Calculated properties

At the DFT (PBE) level, Pt2Si3 (P63/mmc) (+2% uniaxial strain along [1-100], other dimensions held) shows a mean distance to the nearest neighbour of 2.492 Å, a shortest distance from Pt to its first shell of neighbours of 2.448 Å and a longest distance from Pt to its first shell of neighbours of 2.741 Å.

According to DFT (PBEsol), W2MoTaN4 (P3m1) (-3.6% uniaxial strain along [1-100], other dimensions held) has a mean distance to the nearest neighbour of 2.128 Å, a shortest distance from Ta to its first shell of neighbours of 2.202 Å and a longest distance from Ta to its first shell of neighbours of 2.239 Å.

According to DFT (PBEsol), ordered Sn₀.₂₅Si₀.₂₅Ge₀.₅ (#156) (+1.5% (0001) biaxial strain) has a lattice constant a of 4.162 Å, a lattice constant c of 20.27 Å, a density of 4.785 g/cm³, a mean distance to the nearest neighbour of 2.491 Å, a shortest distance from Sn to its first shell of neighbours of 2.592 Å and a longest distance from Sn to its first shell of neighbours of 2.657 Å.

At the SevenNet-l3i5+D3(BJ) (machine-learned potential) level, AgLaOTe (#156) shows an elastic constant C44 of 5.98 GPa, a Poisson's ratio (Hill average) of 0.420, a longitudinal speed of sound in a polycrystal of 3.382 km/s, a transverse speed of sound in a polycrystal of 1.254 km/s and an elastic Debye temperature of 144.2 K.

At the DFT (PBE) level, Sn₂HfGeO₈ (#10) shows a formation energy of -2.08 eV/atom.

At the SevenNet-l3i5 (machine-learned potential) level, ordered InSb₀.₅P₀.₅ (#115) shows a lowest optical phonon at the zone centre (negative if imaginary) of 56.01 cm⁻¹.

At the PBE+D3(BJ) level, ordered Sn₀.₅Ge₀.₅S₀.₅Se₁.₅ (#6) shows a shortest distance from Ge to its first shell of neighbours of 2.473 Å and a longest distance from Ge to its first shell of neighbours of 2.613 Å.

According to r2SCAN meta-GGA, L10 FePt (P4/mmm) has a magnetic moment of 1.74 μB/atom. Experimentally, it has a net moment of 1.7 μB/atom.

According to DFT (PBE), sulfur (#152) has a shear modulus (Hill average) of 3.70 GPa, a Young's modulus (Hill average) of 9.26 GPa, an elastic constant C11 of 1.70 GPa, an elastic constant C12 of 0.60 GPa and an elastic constant C13 of 1.02 GPa. Experimentally, S (Fddd) has a Young's modulus of 19.5 GPa. Experimentally, S (amorphous, glassy) has a shear modulus of 2.1 GPa (273 K).

According to DFT (PBEsol), Co₇Mn (#123) (+2% (001) biaxial strain) has a density of states within about 0.2 eV of the Fermi level of 1.265 states/eV per atom, a spin polarisation near the Fermi level of -60.60 %, a largest spin moment on one atom of 2.848 μB, an energy relative to the unstrained cell of 3.996 meV/atom and a mean in-plane stress, positive in tension of 3.253 GPa.

At the DFT (PBE) level, CaCl2-type CaBr2 (Pnnm) (-1% uniaxial strain along [010]) shows an energy relative to the unstrained cell of 0.152 meV/atom and a uniaxial stress, positive in tension of -0.143 GPa.

At the PET-OMAD-S (machine-learned potential) level, Ta₅N₆ (#193) (+1% axial strain along [112̄0] at fixed cross-section) shows an energy relative to the unstrained cell of 1.642 meV/atom and a uniaxial stress, positive in tension of 4.828 GPa.